BLYP run on post-perovskite calcium stannate, +1% [100] uniaxial strain finished: calculated band gap Eg = 2.60 eV; vs expt.: unstrained CaSnO3 (Pnma): band gap = 4.4 eV (powder, diffuse reflectance)
DFT (PBEsol) run on HfTaNb (P3m1) finished: calculated band gap Eg = 0.00 eV